Computed values

La2SbBi (No. 166); GGA-PBEsol; computed Eg 0.00 eV
LiZnSn2 (No. 164); MACE-MPA-0 (machine-learned potential) (remark: without LO-TO splitting); highest Γ-point phonon frequency 370 1/cm
MgCdSn2O6 (No. 146), +1% equibiaxial strain in (0001); HSE06@PBE; computed Eg 3.21 eV
cubic MoC (No. 225); AM05; c44 121.7 GPa; Poisson's ratio (Voigt–Reuss–Hill average) 0.295; polycrystalline P-wave velocity 8.222 km/s; transverse elastic wave velocity in the polycrystal 4.437 km/s; Debye temperature (elastic) 680.6 K; vs observed: MoC (hexagonal): Poisson's ratio = 0.204; MoC (phase not stated): Debye temperature = 620 K
MgGeN2 (No. 156), -1.5% uniaxial strain parallel to [0001]; GGA-PBEsol (remark: without LO-TO splitting); highest Γ-point phonon frequency 821 1/cm
B20-type RhGe; GGA-PBEsol (remark: doubtful); density of states within about 0.2 eV of the Fermi energy 0.213 states/eV per atom
GaP (No. 107), under an applied pressure of 1.5 GPa; DFT-LDA; average volume per atom 17.3 Å3/atom; vs observed: GaP (F-43m) at ambient pressure: volume = 20.24 Å³/atom (diffraction)
RhSi (No. 14), -3.6% [001] uniaxial strain, lateral dimensions fixed; GGA-PBE; E(ε) − E(0) 18.22 meV/atom; applied uniaxial stress (σ > 0 for tension) -12.20 GPa
B3 BeS; PBEsol+D3(BJ)-ATM (remark: doubtful: the result may have an error that comes from the set-up or the analysis); me* 0.35 mₑ
SnGeSe4 (No. 12), C2/m configuration; PBE+D3(BJ); average volume per atom 23.9 Å3/atom
Ge3Si (No. 156), -1.5% uniaxial strain parallel to [0001]; GGA-PBE; average volume per atom 22.7 Å3/atom
β-Hf, under an applied pressure of 2 GPa; PET-MAD-S 1.6 (machine-learned potential); c11 34.72 GPa; c12 119.5 GPa; c44 66.46 GPa
Sr2FeOsO6 (No. 225), +3% equibiaxial strain in (111); PET-OMat-S (machine-learned potential); E(ε) − E(0) 18.72 meV/atom; mean in-plane normal stress in the tension-positive convention 7.845 GPa
PbSi5 (No. 156), -1.2% uniaxial strain parallel to [0001]; GGA-PBEsol; average Poisson strain 0.271 %
InGa3S4 (No. 156); HSE06@PBE; computed lowest direct band-gap energy E_dir 2.110 eV
Ni2NBr (No. 156); GGA-PBEsol; average volume per atom 13.8 Å3/atom